Computed values

HSE06+D3 predicts that trigonal Hf2Sn3S2Se8 [No. 156] (+3% biaxial strain in the (0001) plane) has a strain along the (0001) plane normal of -1.946 %.
PBEsol predicts that tetragonal Au3GaTe4 [No. 121] has an atomic volume of 29 Å³/atom.
HSEsol predicts that cubic LiIrNiGa [No. 216] has a theoretical electronic band gap of 0.0 eV.
HSE03 gives monoclinic Pd8InSn2 [No. 12] a DOS within ~0.4 eV of EF of 0.347 states/eV per atom.
BLYP gives NiPt3Si8 [Pm-3m] (+2.4% biaxial strain in the (110) plane, other dimensions held) a DOS within ~0.4 eV of EF of 0.346 states/eV per atom.
PET-OMat-S (machine-learned potential) predicts that Ti4Mo [R-3m] has a modulus of rigidity (Hill average) of 29.02 GPa, a Young's modulus E in the Hill approximation of 80.52 GPa, an elastic stiffness coefficient c11 of 160.9 GPa, an elastic stiffness coefficient c12 of 106.9 GPa, an elastic stiffness coefficient c13 of 91.38 GPa and an elastic stiffness coefficient c33 of 172.1 GPa.
r2SCAN predicts that tetragonal AgCo2SbTe4 [No. 121] has an atomic volume of 28 Å³/atom.
mBEEF predicts that cubic UPdZn4 [No. 216] has an atomic volume of 17 Å³/atom.
LC-ωPBE predicts that triclinic C4H12F4O2Te2Pb2 [No. 2] (at 4.5 GPa) has a theoretical direct band gap of 9.426 eV.
rev-vdW-DF2 gives trigonal W2CrSe4Te2 [No. 156] (+1.5% biaxial strain in the (0001) plane) a total energy per atom referenced to zero strain of 5.762 meV per atom and an average of the two in-plane principal stresses (tension taken as positive) of 2.735 GPa.
PET-OMat-S (machine-learned potential) predicts that SnCd3S4 [Pm] has a bulk modulus of 34 GPa.
vdW-DF3-opt2 gives hexagonal Nb3Se2Te4 [No. 187] a DOS within ~0.2 eV of EF of 1.103 states/eV per atom.
r2SCAN gives rhombohedral NaZn4As3 [No. 166] an atomic volume of 20 Å³/atom. Experiment gives it a volume of 20.61 Å³/atom (200 K, diffraction).
MACE-MPA-0 (machine-learned potential) predicts that orthorhombic ordered In0.5Al0.5Bi [No. 38] has a ΔEf of 0.1 eV atom⁻¹.
OFR2 gives tetragonal Bi2FeScO6 [No. 123] (remark: doubtful: it includes the strain energy of another functional's geometry) a ΔEf of -1.7 eV atom⁻¹.
SevenNet-l3i5 (machine-learned potential) predicts that Zr4GaCdC2 [P-6m2] has a ΔEf of -0.7 eV atom⁻¹.
HSE06+D3(BJ) gives triclinic C14H12Ag2F6N4O4 [No. 2] a theoretical direct band gap of 4.392 eV and a hole effective mass (harmonic mean over directions) of 2.691 m_0.
HSE12s predicts that monoclinic Ta2Nb7 [No. 12] (at 6 GPa) has a theoretical electronic band gap of 0.0 eV.
PBEsol gives PbWO3 [Cmmm] a DOS within ~0.4 eV of EF of 0.412 states/eV per atom.
PBEsol gives monoclinic ZrV3O8 [No. 8] a theoretical electronic band gap of 0.0 eV.
MS-PBEl gives tetragonal copper molybdate [No. 125] a DOS within ~0.4 eV of EF of 0.501 states/eV per atom, a spin polarisation of the electronic states near the Fermi level of -84.11 % and a largest local spin magnetic moment μ_spin of 0.618 μ_B.
LDA+U gives PtZrSnSe6 [P312] a theoretical electronic band gap of 0.5 eV.
MACE-MPA-0 (machine-learned potential) predicts that rhombohedral K5AuP2 [No. 166] has a lowest zone-center optical phonon frequency (negative if imaginary) of 48.80 cm^-1.
HSE06 gives monoclinic CrNi2Te4 [No. 12] (remark: doubtful) a theoretical electronic band gap of 0.0 eV.
r2SCAN gives hexagonal cobalt(II) oxide [No. 186] (remark: not the ground state) a largest local spin magnetic moment μ_spin of 2.447 μ_B. In experiments on CoO (NaCl type), the ordered moment is 3.8 μB (for Co, low temperature, type 2 structure, moment 11.5 deg from [001], neutron diffraction).
PBEsol predicts that cubic KBaBi [No. 216] (remark: without LO-TO splitting) has a top zone-centre optical mode of 110 cm^-1.
sX-LDA gives tetragonal Cu2MnGeS4 [No. 121] (+2% biaxial strain in the (001) plane) a theoretical electronic band gap of 1.7 eV. In the lab, unstrained Cu2MnGeS4 (orthorhombic wurtz-stannite, Pmn21) shows a band gap of 2.21 eV (powder, diffuse reflectance UV-vis-NIR).
PBEsol gives MAX-phase Zr2InN an atomic volume of 17 Å³/atom.
PET-OMat-S (machine-learned potential) predicts that La3Cu [Cmcm] has a modulus of rigidity (Hill average) of 16.53 GPa, a Young's modulus E in the Hill approximation of 42.42 GPa, a ν_VRH of 0.283, a longitudinal sound speed in the polycrystalline material of 2.892 km s⁻¹, a vt (polycrystal) of 1.591 km s⁻¹ and a Debye temperature (elastic) of 168.9 K.
HSE06 gives SiN2 [Pa-3] (+2.4% biaxial strain in the (001) plane, other dimensions held) a theoretical direct band gap of 7.139 eV, a total energy per atom referenced to zero strain of 22.38 meV per atom and an average of the two in-plane principal stresses (tension taken as positive) of 19.94 GPa.
PET-MAD-S 1.6 (machine-learned potential) predicts that tetragonal ordered In0.75Ga0.25Sb [No. 123] has an atomic volume of 27 Å³/atom.
HSE06+D3(BJ) predicts that SmS2 [P4/nmm] has a DOS within ~0.2 eV of EF of 0.569 states/eV per atom and a largest local spin magnetic moment μ_spin of 5.086 μ_B.